First-principles data

velikite (Cu2HgSnS4) was studied in HSE, where its calculated minimum direct band gap equals 0.80 eV, its crystallographic density Dx equals 5.52 g/cc and its energy relative to competing phases equals -19 meV atom⁻¹. In the lab, it shows a band gap of 0.9 eV (powder, diffuse reflectance) and a density of 5.66 g/cm³ (tetragonal, calculated from X-ray cell).
Pb3SnS3I2 (space group P3m1) was studied in HSE, where its calculated minimum direct band gap equals 1.17 eV.
Na2Ni3S4 (space group R-3m) was studied in HSE, where its calculated minimum direct band gap equals 2.14 eV.
Within HSE, KNa2Sb (space group Fm-3m) is found to have a calculated minimum direct band gap of 1.41 eV. In the lab, KNa2Sb (Fm-3m) shows a band gap of 1.0 eV (cubic, p-type photocathode).
cadmium metaarsenate (CdAs2O6) (space group P-31m) was studied in HSE, where its calculated minimum direct band gap equals 4.59 eV.
Within HSE, SiAsCl (space group Pmn21) is found to have a calculated minimum direct band gap of 3.01 eV.
Within HSE, CsInO (space group R3m) is found to have a calculated minimum direct band gap of 2.09 eV.
CsNaH2 (space group P4/nmm) was studied in HSE, where its calculated minimum direct band gap equals 4.06 eV.
barium aluminum sulfide (BaAl2S4) (space group I422) was studied in r²SCAN, where its calculated minimum direct band gap equals 4.27 eV. In the lab, BaAl2S4 (cubic, Pa-3) shows a band gap of 4.1 eV.
Within HSE, sodium hexafluorophosphate (NaPF6) (space group R-3m) is found to have a calculated minimum direct band gap of 9.59 eV.
KSeO2F (space group P21/m) was studied in HSE, where its calculated minimum direct band gap equals 5.22 eV, its crystallographic density Dx equals 2.89 g/cc and its energy relative to competing phases equals -42 meV atom⁻¹.
Within HSE, antimony selenide iodide (SbSeI) (space group C2/m) is found to have a calculated minimum direct band gap of 1.71 eV.